PW91 gives a (11-20)-oriented SnZnAsSb surface (R3m, No. 160) (8.5 Å thick layer) a calculated smallest direct gap of 0.602 eV.

PBE+D3(BJ) gives the (110) surface of chalcopyrite ZnGeP2 (I-42d) (5.8 Å film) (remark: doubtful: it includes the strain energy of another functional's geometry) a surface energy of 1.0 J/m².

PET-OMAD-S (machine-learned potential) predicts that Mo2NbTaAs8 (Cm, No. 8) has a bulk modulus of 137 GPa.

PBE gives the neutral V_Nb defect in AlMoNbC (P-6m2, No. 187) (32-atom host supercell) a mean outward shift of the defect site's first shell of neighbours of -0.079 Å and a largest shift of a host atom of 0.085 Å.

r2SCAN+D3(BJ) predicts that W3TaS8 (Pmm2, No. 25) has a density of states within about 0.4 eV of the Fermi level of 0.237 states/eV per atom.

PBEsol gives the (110) surface of Fe2CoPd (P4/mmm) (7.6 Å film) a density of states within about 0.2 eV of the Fermi level of 0.901 states/eV per atom and a largest spin moment on one atom of 2.947 μB.

PBEsol gives a (10-10)-oriented Ti3GaBe2 surface (P-3m1, No. 164) (11.0 Å thick layer) a work function of 3.6 eV.

PBE gives K2Te (Immm) (under +1% of biaxial strain in the (110) plane) a lattice constant a of 5.759 Å, a lattice constant b of 5.885 Å and a lattice constant c of 8.322 Å.

LDA gives a (111)-oriented L12 Pt3Pd surface (11.4 Å thick layer) (remark: doubtful: it includes the strain energy of another functional's geometry) a surface energy of 2.0 J/m².

PBE predicts that a (100)-oriented WMoSi4 surface (P4/nmm, No. 129) (9.7 Å thick layer) has a work function of 4.8 eV.

r2SCAN predicts that the Hg_In defect in zinc-blende indium(III) phosphide (on 1 of 16 sublattice sites) has a calculated widest gap near the Fermi level of 0.924 eV and a calculated gap between filled and empty levels of 0.000 eV. When undoped InP (zincblende, F-43m) is measured, the band gap is 1.34 eV (300 K, direct).

r2SCAN+rVV10 gives a (11-20)-oriented GaInSb2 surface (P3m1, No. 156) (8.9 Å thick layer) (remark: doubtful: it includes the strain energy of another functional's geometry) a surface energy of 0.5 J/m².

SevenNet-0 (machine-learned potential) gives a (010)-oriented Ta2ZrC3 surface (Immm, No. 71) (6.8 Å thick layer) a surface energy of 1.7 J/m².

PBE predicts that a (110)-oriented HgNa2O2 surface (I4/mmm, No. 139) (7.4 Å thick layer) has a surface energy of 0.2 J/m².

PBE predicts that a (110)-oriented half-Heusler SnAuY surface (F-43m, No. 216) (11.7 Å thick layer) has a work function of 3.9 eV.

rigid-ion Morse (force field) predicts that alpha-quartz germanium oxide (P3_121, No. 152) has a volume of 17 Å³ per atom. As measured, it has a volume of 13.53 Å³/atom (diffraction).

PBEsol predicts that Ge2BiSbTe4Se (Cm, No. 8) has an energy of formation of -0.1 eV per atom.

MACE-MPA-0 (machine-learned potential) predicts that GaIn4P3As2 (R3m, No. 160) has a shear modulus (Hill average) of 25.61 GPa, a Young's modulus (Hill average) of 67.32 GPa, an elastic constant C11 of 100.6 GPa, an elastic constant C12 of 42.73 GPa, an elastic constant C13 of 36.17 GPa and an elastic constant C33 of 112.0 GPa.

PBEsol predicts that a (110)-oriented Al3InCu2 surface (Fmm2, No. 42) (8.6 Å thick layer) has a work function of 4.3 eV.

PBE+D3 gives a (11-20)-oriented CdMgSe2 surface (P3m1, No. 156) (4.3 Å thick layer) an electron affinity of 3.6 eV.

rSCAN gives the P_C defect (site 2 of 2) in epsilon-Fe2N-type tungsten semicarbide (on 1 of 9 sublattice sites) (remark: doubtful: it includes the strain energy of another functional's geometry) a substitution energy of 2.2 eV.

PBE+D3(BJ) gives In2TeSe (R3m) (remark: doubtful: the gap is so narrow that the bands may be crossed or inverted) a calculated smallest direct gap of 0.070 eV.

LAK gives AlNb3C2 (P6_3/mmc, No. 194) a density of states within about 0.4 eV of the Fermi level of 0.272 states/eV per atom.

PBEsol predicts that Al2SbBi (P-4m2, No. 115) has a calculated widest gap near the Fermi level of 0.640 eV and a calculated gap between filled and empty levels of 0.640 eV.

PBEsol predicts that the Te_Sb defect in AlInSb2 (I-42d, No. 122) (on 1 of 16 sublattice sites) has a calculated widest gap near the Fermi level of 0.353 eV and a calculated gap between filled and empty levels of 0.000 eV.

r2SCAN+D4 gives GaAlIn2Se2Te2 (Pm, No. 6) a volume of 30 Å³ per atom.

LDA gives a (10-10)-oriented cinnabar-type mercuric selenide surface (13.5 Å thick layer) an ionization potential of 5.8 eV. In the lab, HgSe (F-43m) shows an ionisation energy of 5.8 eV (photoelectric threshold).

rVV10 gives a 2D sheet of Sn2S2SeTe (Cm, No. 8) (1 ML) a cleavage energy of 0.4 J/m².

rigid-ion Morse (force field) gives Ti2ZrSrBa2O9 (P-3m1, No. 164) a shear modulus (Hill average) of 89.68 GPa, a Young's modulus (Hill average) of 228.3 GPa, an elastic constant C11 of 297.9 GPa, an elastic constant C12 of 108.4 GPa, an elastic constant C13 of 94.00 GPa and an elastic constant C33 of 318.1 GPa.

PBEsol predicts that the In_Si defect in Hf3Si3N8 (R3, No. 146) (on 1 of 6 sublattice sites) has a lattice constant a of 9.788 Å, a lattice constant c of 6.277 Å, a mean distance from the doped site to its 4 nearest neighbours of 2.203 Å and a change in volume per atom of 1.749 %.

PBE gives the (11-20) surface of AlH3 (R-3c) (4.5 Å film) a distance between the film's outermost nuclei of 4.538 Å and a shortest distance between two atoms of 1.589 Å.

r2SCAN gives Nb4Zr8CN11 (P-3m1, No. 164) a lattice constant a of 6.422 Å and a lattice constant c of 7.841 Å.